Compound, Symmetry, expt., Method, Result
Zr(SeO3)2 (zirconium selenite), P-3m1, Zr(SeO3)2 (phase not stated): density 4.3 g/cm³, r²SCAN+rVV10, mass per unit volume 4.09 g/cm³
Ru5Ta3, Pbam, -, r2SCAN meta-GGA, mean Bader effective charge QB of Ta 1.38 e; mean Bader effective charge QB of Ru -0.83 e
Al2MgSr, Cmcm, -, r2SCAN meta-GGA, Sr 4d partial density of states at the Fermi level per eV per Sr atom 0.53; Al 3p partial density of states at the Fermi level per eV per Al atom 0.40
O4SeSiY2, Pbcm, -, r²SCAN shifted to the HSE06 gap, long-wavelength index of refraction 2.16; high-frequency dielectric constant ε∞ 4.65; 589 nm refractive index 2.23; long-wavelength Δn 0.038; birefringence at 589 nm 0.043; V-number 20
Fe2Ga2V3, R-3m, -, r2SCAN meta-GGA, calculated Eg 0.0 eV
AuS3SrY, P2_1/m, -, r2SCAN meta-GGA, Y 4d PDOS per atom integrated over occupied states 1.8; Au 5d PDOS per atom integrated over occupied states 9.6; mean energy of the filled gold 5d states measured from the valence band edge -4.17 eV; S 3p PDOS per atom integrated over occupied states 4.9; mean energy of the filled sulfur 3p states measured from the valence band edge -3.01 eV
La3PSe6, Cmc2_1, -, r²SCAN + SOC, VB spin splitting 0.00 meV; conduction-band spin splitting 5 meV; spin-splitting coefficient α for conduction electrons 0.07 eV Å
Zr2Rh3Sn2, R3m, -, r2SCAN meta-GGA, bulk elastic modulus 162 GPa
AuNa2Rb3Sb2, R-3m, -, r²SCAN+rVV10, convex hull distance ΔE_hull 0.0 meV per atom; atomization energy per atom 2.35 eV per atom; mass per unit volume 4.60 g/cm³; spin-orbit-corrected formation energy per atom -0.575 eV per atom
Cl6GdNa3, R3, -, r²SCAN+rVV10, DOS effective mass md* of the conduction band 33 m₀; effective density of states in the conduction band at 300 K 4.8e+21 per cm³; separation between the lowest conduction band and the next one of the same spin 0.05 eV; separation between Ec↑ and Ec↓ 1.22 eV; mh* 5.1 m₀; effective hole mass for density of states calculations 3.2 m₀
Ag5Sn, C2, -, r2SCAN meta-GGA, Vzz at the Sn nucleus -1.51 ×10²¹ V/m²; tin electric field gradient (EFG) asymmetry parameter 0.19
GaMnRuV, F-43m, -, r2SCAN meta-GGA, V 3d PDOS per atom integrated over occupied states 3.8; normalized first moment of the occupied V 3d projected density of states about EF -2.39 eV; Mn 3d PDOS per atom integrated over occupied states 5.7; normalized first moment of the occupied Mn 3d projected density of states about EF -2.84 eV; Ru 4d PDOS per atom integrated over occupied states 7.4; normalized first moment of the occupied Ru 4d projected density of states about EF -3.14 eV
Ag4Sn2Te5, R-3m, -, r²SCAN+rVV10, optical reflectivity R at 450 nm 55 %; optical reflectivity R at 550 nm 51 %; optical reflectivity R at 633 nm 49 %; optical reflectivity R at 650 nm 49 %
SnS (stannous sulfide), P6_3mc, SnS (Pnma): band gap 1.1 eV, HSE06 hybrid DFT, calculated Eg 0.2 eV
Cl4CrNa2, P2_1/c, -, HSE06 hybrid DFT, max abs(m) in Cr atomic spheres 3.47 Bohr magnetons
CuMnNiZn, F-43m, -, r²SCAN + SOC, orbital magnetic moment of manganese with spins along the a axis 0.009 Bohr magnetons; orbital magnetic moment of nickel with spins along the a axis 0.028 Bohr magnetons; orbital magnetic moment of copper with spins along the a axis 0.006 Bohr magnetons
CuNpCl5, C2/c, -, r²SCAN+rVV10 shifted to the HSE06 gap, b-axis refractive index at 589 nm 2.08; index of refraction at 41° to the a-axis for a wavelength of 589 nm 2.38; RI at 589 nm (13° from the c axis) 3.62
MgGa2F6, C2/c, -, r2SCAN meta-GGA, shear elastic modulus 20.6 GPa; Young's modulus 50.5 GPa; negative ratio of transverse to axial strain 0.22; mass per unit volume 3.47 g/cm³; K 23.4 GPa; AU 2.2
Bi2Fe2O9PbTi, Cmm2, -, r²SCAN+U, me* 0.88 m₀
CuAsCl, R-3m, -, r²SCAN+rVV10, average atomic basin volume of copper from Bader analysis 14.0 Å3; average atomic basin volume of arsenic from Bader analysis 22.4 Å3; average atomic basin volume of chlorine from Bader analysis 25.5 Å3
As2Ba3O16P4, C2/c, -, r2SCAN meta-GGA, E_f -2.6 eV per atom
AlPdZr6, I4/mmm, -, r2SCAN meta-GGA, intraband plasma frequency 3.09 eV; √⟨v_F²⟩ 2.96 ×10⁵ m/s; interconnect figure of merit ρλ 16.9 ×10⁻¹⁶ Ω m²; minimum plasma frequency 2.47 eV; largest principal plasma frequency 3.36 eV; product of bulk resistivity and mean free path (ρ0λ) along the optimal axis 14.4 ×10⁻¹⁶ Ω m²
Ga10PtSr2, I4/mmm, -, r2SCAN meta-GGA, Sr 4d partial density of states at the Fermi level per eV per Sr atom 0.24; Pt 5d partial density of states at the Fermi level per eV per Pt atom 0.11; Ga 4s partial density of states at the Fermi level per eV per Ga atom 0.047; Ga 4p partial density of states at the Fermi level per eV per Ga atom 0.24
InNp2F8, C2/m, -, r2SCAN meta-GGA, Np–F nearest-neighbor distance 2.32 Å; In–F nearest-neighbor distance 2.89 Å
BO9V5, Cmc2_1, -, r²SCAN+U, energy separation to the next valence band of the same spin 0.00 eV
Cl7Mo2O2Tl, P-1, -, r²SCAN+U+rVV10, "pressure coefficient of the band gap dE_g/dP -91.8 meV/GPa; calculated band-gap deformation potential dE_g/d ln V 1.63 eV; calculated derivative of the smallest direct gap with respect to ln V 1.63 eV; relative change in magnetic moment per unit volumetric strain, (dM/M)/(dV/V) 0.06; K 17.8 GPa"
ordered Sr2Sb0.5As0.5, P4/mmm, -, r²SCAN+rVV10, DOS at EF with SOC 0.44 per eV per atom
CaPRbS4, P2_1/m, -, r²SCAN+rVV10, DOS effective mass md* of the conduction band 0.87 m₀; effective density of states in the conduction band at 300 K 2e+19 per cm³; energy of the next conduction band above the lowest one 0.21 eV; mh* 1.6 m₀; effective hole mass for density of states calculations 4.0 m₀; effective valence band density of states (300 K) 2e+20 per cm³
Pd3P2Se6S2, P-3m1, -, r²SCAN+rVV10, Vzz at the P nucleus -4.80 ×10²¹ V/m²; phosphorus electric field gradient (EFG) asymmetry parameter 0.00; Vzz at the Se nucleus 25.0 ×10²¹ V/m²; selenium electric field gradient (EFG) asymmetry parameter 0.20; Vzz at the S nucleus 14.8 ×10²¹ V/m²; sulfur electric field gradient (EFG) asymmetry parameter 0.00
Al3CrHf2, P6_3/mmc, -, r2SCAN meta-GGA, size of the spin moment per hafnium atom with spin-orbit interaction included 0.31 Bohr magnetons; size of the spin moment per chromium atom with spin-orbit interaction included 2.99 Bohr magnetons; net spin moment with SOC 2.31 μB per formula unit
MgV4O10, P-1, -, r²SCAN+U, "pressure coefficient of the band gap dE_g/dP -26.7 meV/GPa; calculated band-gap deformation potential dE_g/d ln V 0.80 eV; calculated derivative of the smallest direct gap with respect to ln V 0.95 eV; relative change in magnetic moment per unit volumetric strain, (dM/M)/(dV/V) 0.04; K 30.0 GPa"
C6H4AgNO2, P2_1/c, "volume 10.83 Å³/atom (298 K, diffraction)", r²SCAN+rVV10, V/N 10 Å^3/atom